Computed values

hexagonal diamond Si, under biaxial strain of +3% in the (10-10) plane | GW (G0W0@r²SCAN) | calculated E_g (direct): 1.629 eV [expt.: unstrained Si (phase not stated): smallest direct gap 3.4 eV (4.2 K, at the Γ point)]
HfZr3Br8 in R3m, No. 160 | rev-vdW-DF2 | m_h* (harmonic average over directions): 0.591 m_e
ZnBr3 in C2, No. 5 | DFT-r2SCAN | volume per atom: 33.1 Å^3/atom
GaAl2P3 in Immm, No. 71 | DFT (LDA) | ΔH_f: -0.27 eV/atom
Mg3Nb2O8 in C2/m, No. 12 | DFT-PBEsol (remark: without LO-TO splitting) | highest-frequency Γ mode without LO–TO splitting: 841 cm-1
ZrNiAgAl in P-3m1, No. 164 | DFT-r2SCAN | phonon-limited in-plane resistivity ρ_ab at room temperature: 27.95 μΩ-cm | phonon-limited resistivity along the c axis at room temperature: 78.73 μΩ-cm | dimensionless electron–phonon coupling λ_el-ph: 0.340 | 300 K electron mean free path: 5.905 nm
K2RbSc3Te6 in Cm, No. 8 | mBJ (remark: doubtful) | m_h* (harmonic average over directions): 0.425 m_e
RbCdInF6 in P312, No. 149 | DFT-r2SCAN | average electron effective mass: 0.62 m_e
KCdAs in P4/nmm, No. 129 | DFT-PBEsol (remark: without LO-TO splitting) | highest-frequency Γ mode without LO–TO splitting: 176 cm-1
ZnCd2C3N6 in C2/m, No. 12, under biaxial strain of -1% in the (010) plane | DFT-PBEsol | volume per atom: 12.0 Å^3/atom
NaMgCuSe2 in P2/c | MACE-MPA-0 (machine-learned potential) | volume per atom: 24.7 Å^3/atom
TiSiS4 in I41/amd, No. 141 | DFT-PBEsol | m_h* (harmonic average over directions): 0.980 m_e | Hill shear modulus: 45.96 GPa | Hill Young's modulus E_H: 118.3 GPa | elastic constant C11: 151.2 GPa | elastic constant C12: 38.01 GPa | elastic constant C13: 57.48 GPa
SrNaN in I4mm, No. 107 | DFT-r2SCAN | m_h* (harmonic average over directions): 0.688 m_e
NaLuTe2 in R-3m, No. 166 | DFT-PBEsol (remark: without LO-TO splitting) | highest-frequency Γ mode without LO–TO splitting: 158 cm-1
Ta3WCo2 in Fmm2, No. 42, under biaxial strain of +0.75% in the (001) plane | DFT-HSE06 (remark: without LO-TO splitting) | highest-frequency Γ mode without LO–TO splitting: 352 cm-1
Ti3W3Au2 in R32 | DFT-PBEsol | volume per atom: 15.8 Å^3/atom
FeSi-type RuSi, +3% axial strain along [001] at fixed cross-section | DFT-HSE06 | calculated E_g (direct): 0.818 eV | strain energy per atom: 11.77 meV atom⁻¹ | σ (uniaxial, tension positive): 9.358 GPa [expt.: unstrained RuSi (P213): band gap 0.26 eV (electrical transport)]
Sr2TaNbO7 in Cm, No. 8, under biaxial strain of -4.5% in the (001) plane | DFT-PBEsol | calculated energy band gap: 4.24 eV
PtAu3 in C2/m, No. 12, under biaxial strain of +2.4% in the (001) plane | DFT-r2SCAN (remark: doubtful) | c: 4.803 Å
Cs8AsPI2 in C2/m, No. 12 | mBEEF (remark: doubtful: the gap is so narrow that the bands may be inverted) | m_h* (harmonic average over directions): 2.432 m_e
ScYN2 in Pmmn, No. 59 | DFT-r2SCAN | ΔH_f: -2.03 eV/atom
In6GaSb2As5 in R3m, No. 160 | BEEF-vdW | calculated energy band gap: 0.00 eV
Ag2CdGeTe2Se2 in C2, No. 5 | DFT-HSE06 | volume per atom: 29.4 Å^3/atom
LaScZn2 in Fm-3m | DFT-HSE06 (remark: doubtful: it includes the strain energy of another functional's geometry) | ΔH_f: -0.31 eV/atom
Zr4BN3 in Pm-3m, No. 221 | PET-OMAD-S (machine-learned potential) | K_0: 216 GPa
HfTa4NbC6 in P3m1, No. 156 | DFT-r2SCAN | volume per atom: 11.3 Å^3/atom
NaRhTe2 in R-3m | DFT-HSE06 | calculated energy band gap: 0.69 eV
BeCdSSe in Pmm2 | PET-OMAD-S (machine-learned potential) | ΔH_f: -0.70 eV/atom
XA-type Mn2FeAl, using the Mn2FeGa cell parameters | DFT-r2SCAN (remark: doubtful) | lowest Γ-point phonon frequency excluding acoustic modes (imaginary reported as negative): 189.2 cm-1
BAl2InN3P in Amm2, No. 38 | PET-OMat-S (machine-learned potential) | ΔH_f: -0.65 eV/atom
Al3PSb2 in I-4m2, No. 119, under biaxial strain of +1% in the (110) plane | r²SCANh | calculated E_g (direct): 1.574 eV
Sc2ZnGeO6 in R3, No. 146 | DFT-PBEsol | static ε_r: 19.4